Compound  Symmetry  System  Functional  Remark  Result  experimental value
HfTiN (hafnium titanium nitride)  P3m1, No. 156  -  GGA-PBEsol  without LO-TO splitting  highest zone-center phonon 547 cm-1  -
intermetallic TiCu7Al5  C2, No. 5  Zn substituting for Al (next to 6 Cu), 1/10 substitution  r²SCAN  -  density of states within about 0.4 eV of the Fermi level 0.353 states/eV per atom  -
Sb2S3  P21/m  sheet, 2 layers  HSE06+D3(BJ)  -  electron effective mass 0.25 m_e  -
SrLaCuTe3 (strontium lanthanum copper telluride)  P-1, No. 2  neutral Cu-on-La antisite, supercell size: 36 atoms  r2SCAN+D3(BJ)  doubtful: the moment doesn't fit the electron count, so bands are partly filled on this k-mesh  net spin moment of the cell 1.061 μB; largest spin moment on one atom 0.208 μB  -
intermetallic ScMnPt2  I4/mmm, No. 139  (100) face, d_slab = 6.1 Å  GGA-PBEsol  -  magnetic moment 1.04 μB/atom  -
scheelite-type calcium molybdenum oxide  I41/a, No. 88  Cr substituting for Mo, 1/4 substitution  r²SCAN  -  computed widest gap near the Fermi level 2.610 eV; computed gap between filled and empty levels 2.610 eV  undoped CaMoO4 (tetragonal scheelite, I41/a): band gap 4.5 eV (single crystal, optical absorption)
K2AgVCl6 (potassium silver vanadium chloride)  P-3m1, No. 164  (10-10) face, d_slab = 11.9 Å  GGA-PBEsol  -  surface energy 0.09 J/m2  -
NiAs-type aluminium arsenide  -  Ga substituting for Al, 1/24 substitution  r²SCAN  -  substitution energy 0.78 eV  -
Ni5SnAs2 (nickel tin arsenide)  -  film, in (001) orientation,, thickness ≈ 11 Å, indices referred to the ordered cell, Sb substituted for the outermost As  AM05  -  density of states within about 0.2 eV of the Fermi level 0.685 states/eV per atom  -
Nb3S4 (niobium sulfide)  P-3m1, No. 164  2D slab, 1-layer slab  HSE03  -  work function 5.80 eV  -
intermetallic Pd4Al  P213, No. 198  Ni substituting for Pd (site 1 of 2), x_Ni = 6.25%  v2-sregTM  -  density of states within about 0.4 eV of the Fermi level 0.728 states/eV per atom  -
Rb2AgVSe4 (rubidium silver vanadium selenide)  Fddd, No. 70  (100) face, d_slab = 5.9 Å  HSE  -  ionization potential 4.16 eV  -
Ta2SnO6 (tantalum tin oxide)  C2/m, No. 12  (010) face, d_slab = 3.8 Å  r²SCAN  -  ionization potential 5.91 eV  -
MoP2  Cmc21  Lu substituting for Mo, 1 in 12  r2SCAN+SOC  -  density of states within about 0.4 eV of the Fermi level 0.230 states/eV per atom  -
zirconium orthogermanate  C2/c, No. 15  -  GGA-PBEsol  doubtful: it relaxed to a cell whose proportions differ from the given one's by over 8%  computed widest gap near the Fermi level 3.907 eV; computed gap between filled and empty levels 3.907 eV  -
intermetallic CoNiCuAl2  P3m1, No. 156  Li substituting for Cu, 1/6 substitution  SCAN  -  density of states within about 0.4 eV of the Fermi level 0.563 states/eV per atom  -
Mg5MnS6 (magnesium manganese sulfide)  C2/m, No. 12  Bi substituting for Mn, 1/4 substitution  vdW-DF-cx  doubtful  net spin moment of the cell 14 μB  -
intermetallic Ta3Mo8  C2/m, No. 12  (100) face, d_slab = 11.3 Å  GGA-PBEsol  -  work function 3.79 eV  -
Ba3NiN2O  P4/mmm  P substituting for O, 1 in 4  HSE  doubtful: it includes the strain energy of another functional's geometry  substitution energy 4.79 eV  -
CdPSe2S  C2/m, No. 12  2D slab, 1-layer slab  HSE06+D3  -  computed band gap 2.62 eV  -
zinc metasilicate ilmenite  -  Ag substituting for Zn, 1/8 substitution  GGA-PBEsol  -  net spin moment of the cell 1 μB; largest spin moment on one atom 0.434 μB  -
intermetallic Mg2Eu  -  film, in (10-10) orientation,, roughly 11 Å in thickness, outermost Eu sites occupied by Sr  HSE  -  computed band gap 0.00 eV  -
WRu3Si2 (tungsten ruthenium silicide)  P4/mmm, No. 123  Ge substituting for Si, x_Ge = 25%  EV93  -  density of states within about 0.4 eV of the Fermi level 0.442 states/eV per atom  -
Au3In2Bi  Cmcm  (010) surface, 7.7 Å film  GAM  doubtful: it includes the strain energy of another functional's geometry  surface energy 0.41 J/m2  -
Sc3O (scandium oxide)  P6322, No. 182  (11-20) face, d_slab = 13.9 Å  r²SCAN  -  density of states within about 0.2 eV of the Fermi level 1.165 states/eV per atom  -
inverse perovskite Ca3SnO  -  Cl substituting for Sn, 1/7 substitution  GGA-PBEsol  -  substitution energy 1.37 eV  -
intermetallic LaPd4Sn6  I-42m, No. 121  -  HSE  doubtful: it includes the strain energy of another functional's geometry  formation energy -0.62 eV/atom  -
SrPt3Si2  P6/mmm  Sb substituting for Si, 8.33% Sb  GGA-PBEsol  -  density of states within about 0.4 eV of the Fermi level 0.485 states/eV per atom  -
Mg2Hg2SeS3  Pm, No. 6  -  r²SCAN  -  bulk modulus 56 GPa  -
inverse spinel dicobalt titanate  Imma, No. 74  Zr substituting for Ti, 1/4 substitution  r²SCAN  not the ground state  substitution energy -0.45 eV  -
intermetallic Ba2Au3  R-3m, No. 166  (11-20) face, d_slab = 11.9 Å  WC  doubtful: it includes the strain energy of another functional's geometry  surface energy 0.70 J/m2  -
YVO3  Pnma  (100) surface, 8.4 Å film  GGA-PBEsol  -  work function 3.37 eV  -